First-principles data

r2SCAN predicts that Rb6OTe2 (P-3m1) (remark: doubtful) has an orientationally averaged effective hole mass (harmonic average) of 5.290 m0. HSE06 gives LuLaSe3 (Pnma) a calculated direct gap Eg,dir of 2.892 eV. r2SCAN gives ordered PbS0.8Te0.2 (R-3m) (remark: doubtful) a conduction-band effective mass of 0.17 m0. LDA predicts that Zr2MoRh (Fm-3m) has a ΔHf of -0.5 eV atom⁻¹. As measured, unstrained AgAlS2 (P3m1) has a volume of 18.14 Å³/atom (diffraction). PBEsol gives silver aluminum disulfide (P3m1) (-0.75% equibiaxial strain in (11-20)) a cell volume per atom of 18 Å³/atom. Experimentally, unstrained In0.5Ga0.5P (alloy, F-43m) has a band gap of 1.9 eV (295 K). EV93 gives ordered In0.5Ga0.5P (P3m1) (-1.5% axial strain in the [1-100] direction) a calculated direct gap Eg,dir of 1.108 eV. r2SCAN gives Ga2Mg2PN (Imma) a ΔHf of -0.4 eV atom⁻¹. r2SCAN+rVV10 gives Ti3Te4 (R-3m) (remark: without LO-TO splitting) a maximum zone-center phonon frequency (no LO-TO splitting) of 244 1/cm. PBEsol predicts that BSi2P (I-42d) (-1.2% axial strain in the [100] direction) has a cell volume per atom of 15 Å³/atom. r2SCAN predicts that AlZrTa (Cmme) has a cell volume per atom of 19 Å³/atom. r2SCAN predicts that Ir4CaSrGe4 (Cmmm) (+1.5% equibiaxial strain in (001)) has a first-shell Ge bond distance (max.) of 2.804 angstrom and a perpendicular strain ε⊥ along the (001) normal of -0.667 %. HSE06 gives Ga4InAs2Sb3 (Imm2) a calculated direct gap Eg,dir of 0.426 eV and an orientationally averaged effective hole mass (harmonic average) of 0.074 m0. HSE06 predicts that Cu2YSi (P63/mmc) has a wavenumber of the lowest-lying optical phonon at the Brillouin zone centre (negative if imaginary) of 101.1 1/cm. PBEsol predicts that BiGaS4 (Cmmm) has a calculated band gap Eg of 0.0 eV. r2SCAN gives Hg3BeMg2Te6 (P3m1) (remark: doubtful) a lattice thermal conductivity (κxx + κyy + κzz)/3 at 300 K of 0.775 W/mK, a c-axis κ_lat at 300 K of 0.467 W/mK and an orientation-averaged phonon thermal conductivity at 300 K for isotopically pure material of 0.781 W/mK. PET-MAD-S 1.6 (machine-learned potential) predicts that BeCdSe2 (Pmn21) has a cell volume per atom of 22 Å³/atom.